Calculated properties

Q: What does r2SCAN give for HfN2Ti (space group P4/nmm, No. 129)?
A: The density of electronic states g(E) within roughly 0.4 eV on either side of the Fermi level is 0.364 states/eV per atom.

Q: What does PBEsol give for AsGa3Sb2 (space group P3m1, No. 156) (remark: doubtful)?
A: The density of electronic states g(E) within roughly 0.4 eV on either side of the Fermi level is 0.048 states/eV per atom.

Q: What does PBEsol give for Zn substituting for Pd in Au2PdSn3 (space group P-3m1) (25% Zn)?
A: The density of electronic states g(E) within roughly 0.4 eV on either side of the Fermi level is 0.378 states/eV per atom.

Task: estimate the PBE result for Mg2Cu3Zn (space group R-3m) (remark: doubtful: the average over energy may be far from the value at the Fermi level itself, and can even change the other way).
Answer: density of electronic states g(E) within roughly 0.4 eV on either side of the Fermi level 0.390 states/eV per atom

Task: estimate the PBEsol result for a neutral aluminum-on-cobalt antisite defect (Al_{Co}) in Al2Co (space group P-3m1, No. 164) (27-atom supercell).
Answer: density of electronic states g(E) within roughly 0.4 eV on either side of the Fermi level 0.638 states/eV per atom, M_tot per cell 0.007 Bohr magnetons and largest local magnetic moment (spin contribution) 0.001 Bohr magnetons

Q: What does PBE give for Co3Mn2Ni3 (space group P-4m2, No. 115)?
A: The density of electronic states g(E) within roughly 0.4 eV on either side of the Fermi level is 1.345 states/eV per atom and the largest local magnetic moment (spin contribution) is 2.896 Bohr magnetons.

Q: What does r2SCAN give for a gold-for-nickel substitution (Au_{Ni}) in CoNi2RuSi8 (space group P4/mmm, No. 123) (1 of 4 replaced)?
A: The density of electronic states g(E) within roughly 0.4 eV on either side of the Fermi level is 0.246 states/eV per atom.

Task: estimate the r2SCAN+SOC result for MoO6Re (space group P4/nmm, No. 129).
Answer: density of electronic states g(E) within roughly 0.4 eV on either side of the Fermi level 0.173 states/eV per atom

Q: What does LDA give for a neutral hafnium-site vacancy (V_{Hf}) (site 1 of 2) in HfMoN3Zr (space group P3m1, No. 156) (48-atom supercell)?
A: The density of electronic states g(E) within roughly 0.4 eV on either side of the Fermi level is 0.369 states/eV per atom.

Task: estimate the PBEsol result for a neutral titanium-site vacancy (v_{Ti}) (next to 6 N) in CN2Ti2V (space group P3m1, No. 156) (24-atom supercell).
Answer: density of electronic states g(E) within roughly 0.4 eV on either side of the Fermi level 0.349 states/eV per atom

Task: estimate the LDA (VWN) result for GeSiTi2 (space group Pmmm, No. 47).
Answer: density of electronic states g(E) within roughly 0.4 eV on either side of the Fermi level 0.642 states/eV per atom

Q: What does PBEsol give for Al substituting for As in NbSiAs (space group P4/nmm) (1 in 8)?
A: The density of electronic states g(E) within roughly 0.4 eV on either side of the Fermi level is 0.258 states/eV per atom.

Task: estimate the PBE result for CuMg6Sn (space group Amm2, No. 38).
Answer: density of electronic states g(E) within roughly 0.4 eV on either side of the Fermi level 0.393 states/eV per atom

Task: estimate the WC result for a phosphorus-for-oxygen substitution (P_{O}) (next to 1 Co, 1 Pt and 2 Zn) in CoO4Pt2Zn (space group P2/m, No. 10) (1 of 16 replaced) (remark: doubtful).
Answer: density of electronic states g(E) within roughly 0.4 eV on either side of the Fermi level 0.462 states/eV per atom

Q: What does r2SCAN give for a manganese-for-tungsten substitution (Mn_{W}) (site 2 of 3) in GeSiW (space group Amm2, No. 38) (Mn doping level: 25%)?
A: The density of electronic states g(E) within roughly 0.4 eV on either side of the Fermi level is 0.242 states/eV per atom, the electron spin polarization in an energy window around EF is 30.40 %, the M_tot per cell is 1.108 Bohr magnetons and the largest local magnetic moment (spin contribution) is 1.628 Bohr magnetons.

Q: What does PBEsol give for dhcp Au?
A: The density of electronic states g(E) within roughly 0.4 eV on either side of the Fermi level is 0.283 states/eV per atom.

Task: estimate the PBEsol result for NaSbZn (space group P4/nmm, No. 129).
Answer: density of electronic states g(E) within roughly 0.4 eV on either side of the Fermi level 0.128 states/eV per atom

Q: What does vdW-DF-cx give for Hf substituting for Nb (site 1 of 2) in TiNb2N3 (space group Cmcm) (25% Hf)?
A: The density of electronic states g(E) within roughly 0.4 eV on either side of the Fermi level is 0.414 states/eV per atom.

Q: What does revTPSS give for a scandium-for-zirconium substitution (Sc_{Zr}) in MgCu2-type W2Zr (Sc doping level: 25%)?
A: The density of electronic states g(E) within roughly 0.4 eV on either side of the Fermi level is 0.593 states/eV per atom.

Q: What does PBEsol+D3(BJ) give for SiSn7 (space group P-43m, No. 215)?
A: The density of electronic states g(E) within roughly 0.4 eV on either side of the Fermi level is 0.090 states/eV per atom.

Q: What does PBE give for TiYZr2 (space group P3m1, No. 156)?
A: The density of electronic states g(E) within roughly 0.4 eV on either side of the Fermi level is 1.328 states/eV per atom.

Task: estimate the LDA result for C2MoW (space group P-3m1, No. 164).
Answer: density of electronic states g(E) within roughly 0.4 eV on either side of the Fermi level 0.308 states/eV per atom

Task: estimate the PBEsol result for a boron-for-nitrogen substitution (B_{N}) in rock salt InN (space group Fm-3m, No. 225) (1 of 16 replaced) (remark: doubtful: the average over energy may be far from the value at the Fermi level itself, and can even change the other way).
Answer: density of electronic states g(E) within roughly 0.4 eV on either side of the Fermi level 0.238 states/eV per atom

Q: What does SCAN give for MoWCSi (space group P31m)?
A: The density of electronic states g(E) within roughly 0.4 eV on either side of the Fermi level is 0.400 states/eV per atom.

Q: What does r2SCAN+D3(BJ) give for AuCuSn2 (space group P3m1, No. 156)?
A: The density of electronic states g(E) within roughly 0.4 eV on either side of the Fermi level is 0.328 states/eV per atom.

Task: estimate the WC result for an oxygen-for-carbon substitution (O_{C}) in CMoNNb (space group P3m1, No. 156) (O doping level: 25%).
Answer: density of electronic states g(E) within roughly 0.4 eV on either side of the Fermi level 0.417 states/eV per atom

Q: What does r2SCAN give for Cd substituting for Li in Li2AgP (space group P63/mmc) (25% Cd)?
A: The density of electronic states g(E) within roughly 0.4 eV on either side of the Fermi level is 0.186 states/eV per atom.

Q: What does rev-vdW-DF2 give for a phosphorus-for-selenium substitution (P_{Se}) in 1T-PtSe2 (space group P-3m1, No. 164) (1 of 18 replaced) (remark: doubtful)?
A: The density of electronic states g(E) within roughly 0.4 eV on either side of the Fermi level is 0.244 states/eV per atom.

Task: estimate the LDA result for NbS3SeW (space group P3m1, No. 156) (remark: doubtful).
Answer: density of electronic states g(E) within roughly 0.4 eV on either side of the Fermi level 0.388 states/eV per atom

Task: estimate the LDA result for a neutral cobalt-on-silicon antisite defect (Co_{Si}) in fluorite-type CoSi2 (24-atom supercell).
Answer: density of electronic states g(E) within roughly 0.4 eV on either side of the Fermi level 0.431 states/eV per atom, M_tot per cell 0.007 Bohr magnetons and largest local magnetic moment (spin contribution) 0.005 Bohr magnetons

Q: What does PBEsol give for ilmenite-type CoO3Ti?
A: The density of electronic states g(E) within roughly 0.4 eV on either side of the Fermi level is 0.517 states/eV per atom, the electron spin polarization in an energy window around EF is -98.72 % and the largest local magnetic moment (spin contribution) is 2.493 Bohr magnetons.
As measured, CoO3Ti (R-3) has an ordered moment of 3.08 μB (for Co, at 1.5 K, by neutron diffraction, on a powder).

Q: What does r2SCAN give for a vanadium-for-zirconium substitution in C4Hf3Zr (space group Pmmm, No. 47) (1 of 4 replaced)?
A: The density of electronic states g(E) within roughly 0.4 eV on either side of the Fermi level is 0.167 states/eV per atom.